First-principles data

At the HSE06 level, rhombohedral Sn₅S₂Se₂Te (R3m, #160) shows a calculated band gap of 0.33 eV.

According to HSE06, tetragonal LuScV₂O₈ (I-4m2, #119) has a calculated band gap of 4.40 eV.

At the r2SCAN level, γ-silicon nitride (Fd-3m, #227) (shear strain of +3.6% between the [001] and [110] directions) shows a calculated band gap of 3.58 eV. As measured, unstrained Si3N4 (γ, spinel, Fd-3m) has a band gap of 5.05 eV.

According to LDA, 2H-tungsten ditelluride (P6₃/mmc, #194) has a calculated band gap of 0.74 eV. In the lab, WTe2 (1T' monolayer, Pmn21) shows a band gap of 0.06 eV (monolayer, film, doped, ARPES).

According to HSE06, orthorhombic BaCaCdSb₂ (Cmc2₁, #36) has a calculated band gap of 0.81 eV.

According to PBEsol, orthorhombic ruthenium monosilicide (Pnma, #62) has a calculated band gap of 0.00 eV. In experiments on RuSi (P213), the band gap is 0.26 eV (electrical transport).

According to DD-PBE0, K2AuH (R-3m) has a calculated band gap of 3.44 eV.

At the LDA level, triclinic Si₃GeS₄Se₄ (P1, #1) shows a calculated band gap of 1.54 eV.

At the HISS level, orthorhombic SrCaPt₂Ge₆ (Amm2, #38) (at the lattice parameters of BaSrPt₂Ge₆) shows a calculated band gap of 0.00 eV.

At the r2SCAN level, tetragonal LaFeGe₃ (I4mm, #107) (-0.75% equibiaxial strain in (001)) shows a calculated band gap of 0.00 eV.

At the revPBE0 level, trigonal magnesium oxide (P3m1, #156) (shear strain of +2.4% between the [1-100] and [11-20] directions) shows a calculated band gap of 6.03 eV. In the lab, unstrained MgO (Fm-3m) shows a band gap of 7.7 eV (direct, optical).

At the HSE06 level, SnGe3Si6 (I-4m2) (-3% uniaxial strain along [110]) shows a calculated band gap of 0.52 eV.

At the PBEsol level, Hf2NbIrO8 (Cmm2) shows a calculated band gap of 0.42 eV.

According to HSE06, GaP (P42/mnm) has a calculated band gap of 1.89 eV. Measurements on GaP (phase not stated) find a band gap of 2.25 eV (300 K, thermal band gap).

At the DD-r²SCANH level, cubic magnesium peroxide shows a calculated band gap of 8.45 eV. In experiments on MgO2 (Pa-3), the optical gap is 4.41 eV (nanostructure, UV-Vis absorption).

According to HSE06, HfZr2GeO8 (Cmm2) has a calculated band gap of 4.08 eV.

At the GW (G0W0@r²SCAN) level, γ-InSe (R3m) (+3.38% shear strain between [1-100] and [11-20]) shows a calculated band gap of 1.42 eV. In the lab, unstrained InSe (γ, R3m) shows a band gap of 1.25 eV (single crystal, 298 K, PL peak energy, exfoliated multilayer flake about 20 nm thick, photoluminescence).

At the r²SCAN+rVV10 level, alpha-Sr₂VO₄ (+3% (001) biaxial strain, out-of-plane dimension fixed) shows a calculated band gap of 0.00 eV. Experimentally, Sr2VO4 (I4/mmm) has a band gap of 0.2 eV (film, optical conductivity).

At the r2SCAN level, tetragonal CaRu₂GeAs (I4mm, #107) (at the lattice parameters of SrRu₂GeAs) shows a calculated band gap of 0.00 eV.

At the optB88-vdW level, rhombohedral Al₅N₂P₂Sb (R3m, #160) (at the lattice parameters of Ga₅N₂P₂Sb) shows a calculated band gap of 0.00 eV.

According to LDA, rhombohedral Cu₃SeS (R3, #146) has a calculated band gap of 0.00 eV.

At the r2SCAN level, RuNiAgAl2 (I4mm) shows a calculated band gap of 0.00 eV.

According to PBEsol, orthorhombic Ti₂Cr (Cmcm, #63) (-0.5% equibiaxial strain in (001)) has a calculated band gap of 0.00 eV.

According to HSE06, rhombohedral MgSi₂ (R-3m, #166) (at the lattice parameters of MgGe₂) has a calculated band gap of 0.00 eV.